Calculated properties

Na2Hf3Cl8 (space group R3m), +4.5% biaxial strain in the (11-20) plane
functional: PBE0@PBE
theoretical band gap: 1.51 eV

SrPbSn2O6 (space group P4/mmm)
functional: HSE06@PBE
theoretical band gap: 3.24 eV

Cs2GeF6 (space group Fm-3m)
functional: PBE
remark: without LO-TO splitting
top optical phonon: 550 cm⁻¹
expt.: highest zone-centre phonon = 614 cm⁻¹ (powder, Raman)

GdMn4Fe2Sn6 (space group Cmm2)
functional: PBE+U
largest spin moment on one atom: 7.050 μB

SnSi5Ge6 (space group C2), -1% biaxial strain in the (010) plane
functional: PBEsol
longest distance from Si to its first shell of neighbours: 2.425 Å
strain normal to the (010) plane: 0.782 %

Ni3Sn2Sb2 (space group Cm)
functional: MACE-MPA-0 (machine-learned potential)
lowest optical phonon at the zone centre (negative if imaginary): 84.81 cm⁻¹

P2Se5 (space group Fdd2), -1.2% biaxial strain in the (100) plane
functional: optB88-vdW
theoretical smallest direct gap: 0.300 eV

CrMn6SbO12 (space group C2/m)
functional: r2SCAN
net moment: 1.35 μB per atom

NaCuH2S2 (space group Pccm), -1% biaxial strain in the (010) plane
functional: PBE
theoretical smallest direct gap: 1.558 eV

Bi3SbTe6, free-standing 2D crystal, +1% uniaxial strain along a shortest lattice vector
functional: HSE06@PBE
electron affinity: 4.34 eV

AgAlAs2P2 (space group C2), at 1.5 GPa
functional: PBEsol
theoretical band gap: 0.85 eV

HgZn2Se3 (space group Immm)
functional: PBEsol
density of states within about 0.2 eV of the Fermi level: 0.382 states/eV per atom

ordered Ga0.5Al0.5P (space group R3m)
functional: LDA
elastic Debye temperature: 485.9 K

ordered W0.5Mo0.5S2, free-standing 2D crystal
functional: PW91
ionization potential: 5.94 eV

HfTaSi (space group Pnma)
functional: MACE-MPA-0 (machine-learned potential)
bulk modulus: 183 GPa

Fe2CoNiB2 (space group Fmm2), +2.25% biaxial strain in the (001) plane
functional: LDA
longest distance from Fe to its first shell of neighbours: 2.673 Å
strain normal to the (001) plane: -1.950 %